Task: estimate the HSE06@PBE result for a sheet of PbSn3O4 (P4mm) (3 layers) (remark: doubtful).
Answer: ionization energy 3.66 eV

Task: estimate the LAK result for ordered PbS0.5Se0.5(11-20) (R-3m) (8.5 Å thick).
Answer: electron affinity 3.20 eV

Task: estimate the DFT-PBEsol result for the (10-10) surface of CrFe2 (P-3m1) (10.3 Å film).
Answer: density of states within about 0.2 eV of the Fermi level 1.060 states/eV per atom, spin polarisation near the Fermi level 7.32 % and largest spin moment on one atom 2.264 μB

Q: What does DFT-PBEsol give for the As_Si defect (site 2 of 7) in ordered PtGe0.125Si0.875 (Pm) (14.3% As doping)?
A: The lattice constant a is 5.948 Å, the lattice constant b is 3.618 Å, the lattice constant c is 11.42 Å, the mean distance from the doped site to its 8 nearest neighbours is 2.726 Å and the change in volume per atom is 2.025 %.

Q: What does DFT-r2SCAN give for ScGaAlInO6 (R3)?
A: The mean electron effective mass is 0.37 m_e.

Q: What does DFT-PBEsol give for SnIrO4 (I4_1md)?
A: The elastic constant C44 is 90.17 GPa, the Poisson's ratio (Hill average) is 0.339, the longitudinal speed of sound in a polycrystal is 6.201 km/s, the transverse speed of sound in a polycrystal is 3.058 km/s and the elastic Debye temperature is 453.6 K.

Task: estimate the Vashishta (force field) result for the (001) surface of low cristobalite (silica) (12.4 Å thick).
Answer: surface energy 0.32 J/m2
In the lab, SiO2 (phase not stated) shows a mean surface energy of 0.307 J/m² (silica).

Q: What does DFT-PBE give for the (11-20) surface of SnSiGe2 (R3m) (8.3 Å film, hydrogen-capped)?
A: The electron affinity is 3.63 eV.

Q: What does DFT (LDA) give for ordered Zr0.5Ti0.5Si2(010) (Amm2) (5.4 Å thick)?
A: The work function is 4.65 eV.

Task: estimate the DFT-PBE result for the V_Ru⁰ defect in ruthenium (Ru) (Fm-3m) (27-atom supercell, elemental reference states) (remark: doubtful: it includes the strain energy of another functional's geometry).
Answer: formation energy 2.14 eV

Task: estimate the PBE+D3(BJ) result for the Pb_Sb defect in Au5Sb (R32) (1 in every 4 substituted) (remark: doubtful: it includes the strain energy of another functional's geometry).
Answer: substitution energy -0.07 eV

Task: estimate the DFT-PBE result for NaLiCu2O4 (P-1) (remark: doubtful).
Answer: hole mass (harmonic mean over directions) 3.041 m_e

Task: estimate the DFT-r2SCAN result for CdAg (P4/mmm).
Answer: volume 18.8 Å³/atom
As measured, CdAg (Pm-3m) has a volume of 18.46 Å³/atom (diffraction).

Q: What does HSE06@PBE give for a sheet of WMoSe4 (Pmma) (1 layer)?
A: The calculated band gap is 2.01 eV.
Experiment gives Mo0.5W0.5Se2 (monolayer, P63/mmc) an optical gap of 1.57 eV (monolayer, 300 K, photoluminescence).

Task: estimate the DFT-PBEsol result for HfSnSiGeO8 (Cmm2).
Answer: formation energy -2.39 eV/atom

Task: estimate the DFT-PBEsol result for Al2B3As4P (Cm).
Answer: calculated band gap 0.27 eV